First-principles data

## cubic OsScNaH6 in F-43m
HLE16 results
ε_∞ (isotropic average): 6.459
orientationally averaged refractive index in the long-wavelength limit: 2.542
linear birefringence (e-ray index minus o-ray index): 0.000

## tetragonal ZnAg2SiSe4 in I-4
PBEsol results
remark: doubtful
ε_∞ (isotropic average): 8.795
orientationally averaged refractive index in the long-wavelength limit: 2.966

## monoclinic Mg4GeTe3S2 in Cm
r2SCAN results
remark: doubtful
ε_∞ (isotropic average): 12.93
orientationally averaged refractive index in the long-wavelength limit: 3.595

## orthorhombic InCd2AgSe2S2 in Fmm2, same cell size and shape as NaCd2InSe2S2
r2SCAN results
remark: doubtful
ε_∞ (isotropic average): 6.643
orientationally averaged refractive index in the long-wavelength limit: 2.577

## monoclinic AlInBeTe2Se2 in C2
PBEsol results
remark: doubtful
ε_∞ (isotropic average): 8.405
orientationally averaged refractive index in the long-wavelength limit: 2.899

## orthorhombic Ga2SiO5 in Pnnm
r2SCAN results
ε_∞ (isotropic average): 3.041
orientationally averaged refractive index in the long-wavelength limit: 1.744

## KTaP2 in I-42d
PBEsol results
remark: doubtful
ε_∞ (isotropic average): 13.39
orientationally averaged refractive index in the long-wavelength limit: 3.660

## M'-TaLuO4 in P2/c
r2SCAN+D3(BJ) results
ε_∞ (isotropic average): 4.423
orientationally averaged refractive index in the long-wavelength limit: 2.103
expt.: electronic permittivity 4.18 (M'-type fergusonite, P2/a, ceramic, 300 K, infrared reflectivity fit)